Simulation summary

| compound | space group | system | experiment | theory | calculated widest band gap in the vicinity of the Fermi level [eV] | calculated E_LUMO − E_HOMO [eV] |
|---|---|---|---|---|---|---|
| ordered Mg0.25Zn0.75S | #25 | substitutional indium on the magnesium site, 1 of 4 replaced | Mg0.25Zn0.75S (alloy, P63mc): band gap 3.95 eV (film, 300 K, optical transmission) | r2SCAN | 2.157 | 0.000 |